First-principles data

ScS2 (C2/m) | GGA-PBEsol | volume: 18.9 Å³/atom
In₅PAsSb₃ (No. 44), at 1 GPa | r²SCAN | volume: 31.2 Å³/atom
La₃P₂Se (No. 71) | r²SCAN | volume: 28.1 Å³/atom
Sr₂Au₃Ge (No. 166), -0.75% biaxial strain in the (0001) plane | HISS | volume: 22.8 Å³/atom
ScAgO₂ (No. 194), at 4 GPa | GGA-PBEsol | volume: 13.2 Å³/atom
LiIr (No. 187) | OFR2 | volume: 13.2 Å³/atom; vs measured: volume 13.36 Å³/atom (diffraction)
CsPSO2 (Immm) | PBEsol+D3(BJ) (remark: doubtful: it relaxed to a cell whose proportions differ from the given one's by over 8%) | volume: 22.2 Å³/atom; vs measured: CsPSO2 (P21/c): volume 23.69 Å³/atom (diffraction)
YPdIn (No. 189) | AM05 | volume: 21.1 Å³/atom